When Ti substituting for Sc in SrScSb in P4/nmm (1 in 8) is calculated with GGA-PBEsol (remark: doubtful), the spin polarisation near the Fermi level is 7.87 %, the net spin moment of the cell is 0.115 μB and the largest spin moment on one atom is 1.414 μB.
We ran GGA-PBEsol on a neutral vacant P site (Va_P) (site 2 of 2) in triclinic In6P2As3Sb in P1 (24-atom supercell) and found that its calculated gap between filled and empty levels is 0.000 eV.
When Sn incorporated on the Al sublattice (Sn_Al) in tetragonal Al2CS in P-4m2 (1 out of 16) is calculated with r²SCAN, the lattice constant a is 3.460 Å, the lattice constant c is 5.160 Å, the mean distance from the doped site to its 2 nearest neighbours is 2.120 Å and the change in volume per atom is 1.861 %.
When Ni incorporated on the Si sublattice (Ni_Si) (site 2 of 3) in orthorhombic WGeSi in Fmm2 (1 out of 12) is calculated with r²SCAN, the lattice constant a is 4.605 Å, the lattice constant b is 4.605 Å, the lattice constant c is 24.14 Å, the mean distance from the doped site to its 10 nearest neighbours is 2.636 Å and the change in volume per atom is -0.103 %.
We ran r²SCAN on Ge incorporated on the Si sublattice (Ge_Si) (site 4 of 4) in monoclinic ZrTiPd2Si4 in Pm (25% Ge-doped) and found that its density of states within about 0.4 eV of the Fermi level is 0.413 states/eV per atom.
When a tetragonal Cs5AuBr4(110) slab in I4/mmm (14.4-Å-thick slab) is calculated with HSE12 (remark: doubtful: it includes the strain energy of another functional's geometry), the surface energy is 0.08 J/m².
Measurements on undoped Sb2Te3 (layered quintuple-layer structure, R-3m) find a band gap of 0.2 eV (scanning tunneling spectroscopy). We ran HSE on Sc incorporated on the Sb sublattice (Sc_Sb) in tellurantimony (Sb2Te3) (1 out of 14) and found that its calculated widest gap near the Fermi level is 0.904 eV and its calculated gap between filled and empty levels is 0.904 eV.
When a (010) film of RbCo3O6 (around 13 Å in thickness, indices relative to the ordered structure's axes, outermost Co exchanged for Rh) is calculated with HSE12, the ionization potential is 4.84 eV.
When a tetragonal CoNi3(110) slab in P4/mmm (3.5-Å-thick slab) is calculated with GGA-PBEsol, the work function is 5.02 eV.
When a cubic VPd3(111) slab in Pm-3m (11.1-Å-thick slab) is calculated with r²SCAN, the work function is 4.60 eV.
When a tetragonal Co3Ni(100) slab in I4/mmm (7.0-Å-thick slab) is calculated with GGA-PBEsol, the mean distance to the nearest neighbour is 2.386 Å, the distance between the film's outermost nuclei is 5.120 Å and the shortest distance between two atoms is 2.370 Å.
We ran r²SCAN on tetragonal CdZnSn2As4 in I-4 and found that its formation energy is -0.23 eV per atom.